Simulation summary

When NiCuSn2 (space group P-3m1) is calculated with SOGGA, the volume is 17.2 Å3/atom.
When CaC4S4 (space group I41/amd) is calculated with DFT-r2SCAN, the volume is 23.9 Å3/atom.
We ran CAM-B3LYP on Li2NaInCl6 (space group R3) and found that its volume is 22.4 Å3/atom.
When CaPtAl3 (space group I4mm) is calculated with vdW-DF3-opt1, the volume is 19.6 Å3/atom.
We ran rVV10 on HfZr4Se10 (space group P-3m1) (+1% uniaxial strain along [11-20]) and found that its volume is 26.1 Å3/atom.
When CaY2Au3 (space group P4/mmm) is calculated with rev-vdW-DF2, the volume is 23.2 Å3/atom.
When Ru2Rh4In5Ga (space group I4mm) (+2% uniaxial strain along [110]) is calculated with DFT-PBEsol, the volume is 15.8 Å3/atom.
We ran DFT-r2SCAN on Ga2AlN3 (space group I-4m2) (at 7.5 GPa) and found that its volume is 10.7 Å3/atom.
When LuInOS (space group Cmme) is calculated with DFT-r2SCAN, the volume is 19.2 Å3/atom.
When ordered PbGe0.25Sn0.75 (space group P-43m) is calculated with DFT-HSE06, the volume is 36.7 Å3/atom.
When ZrSe5 (space group Cmcm) (-1.6% uniaxial strain along [001]) is calculated with r2SCAN+D3(BJ)-ATM, the volume is 26.2 Å3/atom.
We ran N12 on PbTe2 (space group I4/mcm) and found that its volume is 32.5 Å3/atom.
We ran SevenNet-0 (machine-learned potential) on ordered NbAs0.125P0.875 (space group Cmm2) (external pressure of 6 GPa) and found that its volume is 15.9 Å3/atom.
We ran DFT-PBEsol on PbSnSSe (space group R3m) (-3% equibiaxial strain in (0001)) and found that its volume is 25.2 Å3/atom.
When zincblende cadmium selenide (space group F-43m) is calculated with OFR2, the volume is 28.2 Å3/atom. Experiment gives CdSe (P63mc) a volume of 28.05 Å³/atom (diffraction).
When RhPt2Cd (space group C2/m) is calculated with vdW-DF2, the volume is 17.7 Å3/atom.